Calculated properties

ZrTi2W (P4/mmm) | WC | density of electronic states g(E) within roughly 0.2 eV on either side of the Fermi level 1.554 states/eV per atom | average v_F 3.101 10⁵ m/s
V6WSi (Pm-3) | r2SCAN | cell volume per atom 13 A^3/atom
ScNiC2 (P4/nmm) | PBEsol | density of electronic states g(E) within roughly 0.2 eV on either side of the Fermi level 0.424 states/eV per atom | shear modulus (VRH average) 102.7 GPa | E_VRH 263.2 GPa | C11 323.3 GPa | C12 152.6 GPa | C13 108.1 GPa
Sc3AsS3 (P21/m) | r2SCAN | cell volume per atom 21 A^3/atom
MgCd2Sn2Se5 (R-3m) | PBEsol | shear modulus (VRH average) 28.20 GPa | E_VRH 73.63 GPa | C11 98.74 GPa | C12 42.21 GPa | C13 48.07 GPa | C33 93.67 GPa
C6H6In2F2O4 (P-1), P = 1 GPa | rVV10 | cell volume per atom 10 A^3/atom
Mg4HgSe5 (R-3m) | r2SCAN | formation enthalpy -1.2 eV/atom
LaAlSiO5 (C2/c) | AM05 (remark: doubtful) | directional harmonic mean hole mass ⟨1/m_h*⟩⁻¹ 3.034 m₀
Cr8InGa (P4/m), sheared by +3% between the [110] and [001] axes | r2SCAN | net magnetization 0.0 μ_B/atom
LaPdPb2 (Cmcm), in the LaPdSn2 lattice | HSE06 (remark: doubtful: the k-mesh, or the interpolation on it, may be too coarse) | density of electronic states g(E) within roughly 0.2 eV on either side of the Fermi level 0.375 states/eV per atom
MoZn6 (Fm-3m) | SCAN+rVV10 | density of electronic states g(E) within roughly 0.2 eV on either side of the Fermi level 0.575 states/eV per atom
silicon tetrabromide (SiBr4) (C2/c) | HSE06+D3 | mean distance between the Br site and its first-shell neighbors 2.190 angstrom
alpha′-Ag3In | optPBE-vdW | density of electronic states g(E) within roughly 0.2 eV on either side of the Fermi level 0.320 states/eV per atom | average v_F 11.78 10⁵ m/s | shear modulus (VRH average) 18.64 GPa | E_VRH 51.60 GPa | C11 85.50 GPa | C12 68.31 GPa [experimental value: Ag3In (alloy, P63/mmc): Young's modulus 82.3 GPa (303 K, nanoindentation)]
HfSi4C4Sn (Cm) | GAM | cell volume per atom 14 A^3/atom
Pt2NiAl3 (R3m) | PET-OMat-S (machine-learned potential) | shear modulus (VRH average) 20.78 GPa | E_VRH 59.22 GPa | C11 151.2 GPa | C12 110.8 GPa | C13 125.2 GPa | C33 178.0 GPa
Ba2ZrSnO6 (P4/mmm) | r2SCAN | cell volume per atom 14 A^3/atom
AgCuHgSnTe4 (I-4) | SevenNet-0 (machine-learned potential) | formation enthalpy -0.2 eV/atom
CoPd4Zn (P4/mmm), P = 12 GPa | PBEsol+DMFT | theoretical band gap E_g 0.0 eV
Cd2Si2Sb3P (C2) | PET-MAD-S 1.6 (machine-learned potential) | lowest optical phonon frequency at Γ (imaginary shown as negative) 43.34 1/cm
V2CrFe (Fm-3m) | WC | density of electronic states g(E) within roughly 0.2 eV on either side of the Fermi level 0.504 states/eV per atom | average v_F 2.812 10⁵ m/s
TaMoRu3Co3 (P-4m2), sheared by +0.75% between the [100] and [001] axes | PBEsol | density of electronic states g(E) within roughly 0.2 eV on either side of the Fermi level 0.929 states/eV per atom | energy relative to the unstrained structure 0.440 meV per atom | shear component of the stress tensor 1.462 GPa
Zr2PtRu3Si4 (P-4m2) | PET-OMat-S (machine-learned potential) | formation enthalpy -0.7 eV/atom
tetragonal strontium molybdate, P = 4 GPa | MACE-MPA-0 (machine-learned potential) | cell volume per atom 15 A^3/atom [experimental value: SrMoO4 (I41/a) at ambient pressure: volume 14.59 Å³/atom (diffraction)]
InGa2 (I4/mmm), (001) in-plane biaxial strain of +3% | r2SCAN | density of electronic states g(E) within roughly 0.2 eV on either side of the Fermi level 0.407 states/eV per atom | average v_F 14.05 10⁵ m/s
LiBaOH (P4/nmm) | r2SCAN | conduction-band effective mass 0.49 m₀
molybdenum diphosphide (MoP2) (C2/m), under uniaxial strain of +1.2% in the [001] direction | PBEsol | density of electronic states g(E) within roughly 0.2 eV on either side of the Fermi level 0.212 states/eV per atom | energy relative to the unstrained structure 2.003 meV per atom | uniaxial stress σ (positive in tension) 3.829 GPa
CoPtMn2 (I-4m2) | HSE12 | theoretical band gap E_g 0.0 eV
W2CrSe4Te2 (P3m1) | LDA | directional harmonic mean hole mass ⟨1/m_h*⟩⁻¹ 1.602 m₀
Sn2Ti2S3Te5 (P3m1) | HSE12s+SOC | theoretical band gap E_g 0.0 eV
Ge3SiC4 (P-6m2), -2% uniaxial strain along [11-20] | GFN1-xTB (tight binding) (remark: doubtful: it relaxed to a cell whose proportions differ from the given one's by over 8%) | directional harmonic mean hole mass ⟨1/m_h*⟩⁻¹ 1.590 m₀ | energy relative to the unstrained structure 6.953 meV per atom | uniaxial stress σ (positive in tension) -6.029 GPa
Pt3SSe5 (P31m), +1.5% axial strain along [11-20] at fixed cross-section | rev-vdW-DF2 | energy relative to the unstrained structure 2.400 meV per atom | uniaxial stress σ (positive in tension) 2.515 GPa
SrBi2O4 (C2/m) | r2SCAN+D3(BJ) | cell volume per atom 18 A^3/atom